First-principles data

| Formula | Space group | System | Functional | Remark | Result | experimental value |
|---|---|---|---|---|---|---|
| tetragonal PtLaGeN | P4/nmm | - | DFT (PBEsol) | - | calculated energy band gap 0.00 eV | - |
| orthorhombic AuHg3Pt4Zr | Fmm2 | - | DFT (r2SCAN) | - | enthalpy of formation -0.13 eV/atom | - |
| tetragonal LaSi2TaO8 | I-4 | neutral Ta-on-Si antisite (site 2 of 2), cell size N_atoms = 24 | DFT (PBEsol) | - | total spin magnetic moment of the cell 1 μB; maximum local spin moment 0.183 μB | - |
| orthorhombic NiNbTa | Fddd | (010) facet, slab thickness = 8.4 Å | hybrid DFT (HSE06) | - | calculated energy band gap 0.00 eV | - |
| K2SrZn2S4 | C2/m | neutral Sr interstitial, 27-atom cell, from the pure elements | hybrid DFT (HSE06) | doubtful: it includes the strain energy of another functional's geometry | defect formation enthalpy ΔHf 1.05 eV | - |
| tetragonal TlCs4Cl5 | I4 | neutral native Tl interstitial, 40 atoms per supercell, pure elements as reference | WC | doubtful: it includes the strain energy of another functional's geometry | defect formation enthalpy ΔHf 1.38 eV | - |
| Sr3Al11 | Immm | neutral Al vacancy (6-fold site), 42-atom cell, Al-rich | BEEF-vdW | doubtful: it includes the strain energy of another functional's geometry | defect formation enthalpy ΔHf 0.93 eV | - |
| orthorhombic Al2Ti | Cmmm | substitutional Cu impurity at the Al site (site 3 of 3), on 1 of 24 sublattice sites | DFT (r2SCAN) | - | density of states within about 0.4 eV of the Fermi energy 0.473 states/eV per atom | - |
| tetragonal NbYSi | P4/nmm | (100) facet, slab thickness = 5.9 Å | DFT (PBEsol) | - | workfunction 3.67 eV | - |
| monoclinic WTaS3Se | Cm | substitutional Sb impurity at the Ta site, 25% Sb-doped | r2SCAN+D3(BJ) | - | lattice parameter a 12.65 Å; unit-cell edge length b 3.283 Å; lattice parameter c 5.797 Å; mean dopant–neighbour distance over the 6 closest atoms 2.620 Å; relative change in mean atomic volume 2.848 % | - |
| orthorhombic In2ScS4 | Imma | substitutional Sn impurity at the In site (4-fold site), on 1 of 8 sublattice sites | AM05 | - | density of states within about 0.4 eV of the Fermi energy 0.323 states/eV per atom | - |
| tetragonal SnFe2U2 | P4/mbm | (100) facet, slab thickness = 10.8 Å | DFT (PBEsol) | - | mean nearest-neighbour (NN) spacing 2.526 Å; z_max − z_min of the slab's atomic positions 8.981 Å; smallest interatomic separation 2.470 Å | - |
| rhombohedral GaAl3P3Bi | R3m | - | DFT (r2SCAN) | - | G_VRH 43.65 GPa; Hill-averaged Young's modulus 109.5 GPa; elastic constant C11 139.2 GPa; elastic constant C12 44.80 GPa; elastic constant C13 37.97 GPa; elastic constant C33 147.9 GPa | - |
| MgZn3Ga2 | Immm | Ca substituting for Mg, 1 in 6 | DFT (r2SCAN) | - | lattice parameter a 4.176 Å; unit-cell edge length b 7.740 Å; lattice parameter c 12.66 Å; mean dopant–neighbour distance over the 15 closest atoms 3.082 Å; relative change in mean atomic volume 1.249 % | - |
| rhombohedral Pt3Ru2 | R-3m | (10-11) facet, slab thickness = 7.0 Å | optB88-vdW | - | workfunction 5.49 eV | - |
| tetragonal NbZr3HfN5 | I4mm | (110) facet, slab thickness = 4.5 Å | DFT (r2SCAN) | - | workfunction 2.63 eV | - |
| trigonal Ga2Ni3Mn | P-3m1 | (10-10) facet, slab thickness = 3.5 Å | DFT (LDA) | - | magnetization M 0.74 μB per atom | - |
| monoclinic Ge2Mg2SeS2Te | Cm | - | M11-L | - | directionally averaged hole effective mass (harmonic mean) 0.468 mₑ; median energy of optical transitions 4.240 eV | - |
| rhombohedral Al2Ti3 | R-3m | neutral interstitial C, cell size N_atoms = 35 | DFT (LDA) | - | density of states within about 0.4 eV of the Fermi energy 0.967 states/eV per atom; degree of spin polarisation around EF -0.10 %; total spin magnetic moment of the cell 5.055 μB; maximum local spin moment 0.567 μB | - |
| tetragonal Ga3Pt4Sr2Sb | P-4m2 | neutral Sb-on-Ga antisite (5-fold site), cell size N_atoms = 30 | DFT (PBEsol) | - | density of states within about 0.4 eV of the Fermi energy 0.430 states/eV per atom | - |
| orthorhombic Co3B | Pnma | - | DFT (r2SCAN) | - | lattice parameter a 5.111 Å; unit-cell edge length b 6.570 Å; lattice parameter c 4.402 Å; crystallographic density Dx 8.431 g/cm3; mean nearest-neighbour (NN) spacing 2.024 Å; smallest interatomic separation 2.015 Å | a = 5.221, b = 6.631, c = 4.408 Å (diffraction, on the paper's own axes), density 8.131 g/cm³ (X-ray) |
| tetragonal W2Ti | I4/mmm | (110) facet, slab thickness = 11.1 Å | EAM (force field) | - | surface energy 2.08 J/m2 | - |
| VHfS2Se2 | - | neutral vanadium-site vacancy in a sheet, cell size N_atoms = 36 | DFT (r2SCAN) | - | workfunction 5.93 eV | - |
| monoclinic Ru6Rh | C2/m | - | DFT (LDA) | - | density of states within about 0.4 eV of the Fermi energy 1.070 states/eV per atom | - |